[PET-OMat-S (machine-learned potential)] TiAgCu2 (space group I-4m2): elastic stiffness c44 = 74.41 GPa, polycrystalline Poisson's ratio ν (Hill average) = 0.386, polycrystalline longitudinal sound velocity = 4.539 km s⁻¹, transverse sound velocity vt of the polycrystalline aggregate = 1.958 km s⁻¹, elastic Debye temperature θD = 270.1 K
[PBEsol] hexagonal trititanium aluminide (Ti3Al) (space group #194): elastic stiffness c44 = 58.99 GPa, polycrystalline Poisson's ratio ν (Hill average) = 0.288, polycrystalline longitudinal sound velocity = 6.772 km s⁻¹, transverse sound velocity vt of the polycrystalline aggregate = 3.697 km s⁻¹, elastic Debye temperature θD = 486.2 K; vs lab value: C44 64.1 GPa (single crystal, rectangular parallelepiped resonance), Poisson's ratio 0.31 (polycrystal, 298 K), Debye temperature 495 K (polycrystal, calorimetric, specific heat)
[PET-OMAD-S (machine-learned potential)] trigonal HgAs2O6 (space group #162): elastic stiffness c44 = 18.94 GPa, polycrystalline Poisson's ratio ν (Hill average) = 0.355, polycrystalline longitudinal sound velocity = 5.177 km s⁻¹, transverse sound velocity vt of the polycrystalline aggregate = 2.454 km s⁻¹, elastic Debye temperature θD = 362.1 K
[MACE-MPA-0 (machine-learned potential)] trigonal InScN2 (space group #156): elastic stiffness c44 = 42.95 GPa, polycrystalline Poisson's ratio ν (Hill average) = 0.322, polycrystalline longitudinal sound velocity = 5.760 km s⁻¹, transverse sound velocity vt of the polycrystalline aggregate = 2.953 km s⁻¹, elastic Debye temperature θD = 397.2 K